Calculated properties

YMgCo4 (F-43m)
functional: DFT (r2SCAN)
mean atomic volume: 14.4 Å^3/atom

NaPt2IO8 (C2/m)
functional: DFT (r2SCAN)
mean atomic volume: 12.8 Å^3/atom

MgPuO2(OH)4·2H2O (P-1)
functional: r²SCAN+rVV10
mean atomic volume: 8.8 Å^3/atom

HfCO4 (I41/amd)
functional: DFT (PBE)
mean atomic volume: 9.5 Å^3/atom

CeScPaO6 (Imm2), treated as non-magnetic
functional: DFT (r2SCAN)
mean atomic volume: 12.4 Å^3/atom

BaSi3P4Se (I212121)
functional: r²SCAN+rVV10
mean atomic volume: 21.8 Å^3/atom

PbMn2O4 (P-1)
functional: r²SCAN+U+rVV10
mean atomic volume: 12.9 Å^3/atom

Cs2PdAs2 (Cmcm)
functional: DFT (PBE)
mean atomic volume: 34.0 Å^3/atom

CaCuP (P63/mmc)
functional: hybrid DFT (HSE06)
mean atomic volume: 18.7 Å^3/atom

Na2PdBr5 (P1)
functional: r²SCAN+rVV10
mean atomic volume: 27.6 Å^3/atom

CuCoP2O7 (P1)
functional: r²SCAN+U
mean atomic volume: 11.0 Å^3/atom
measured: volume = 10.79 Å³/atom (293 K, diffraction)

Mn2CoH5Se (I4mm)
functional: r²SCAN+rVV10
mean atomic volume: 11.0 Å^3/atom

Ta6Os2PdSe (P4/nmm)
functional: DFT (PBE)
mean atomic volume: 17.7 Å^3/atom

LiAlGe2P4 (I-4)
functional: r²SCAN+rVV10
mean atomic volume: 20.0 Å^3/atom

A-site-ordered perovskite LaCu3Fe4O12
functional: DFT (PBE)
mean atomic volume: 9.9 Å^3/atom
measured: volume = 10.25 Å³/atom (300 K, diffraction)

Ag2SeS4 (Fmm2)
functional: DFT (PBE)
mean atomic volume: 31.6 Å^3/atom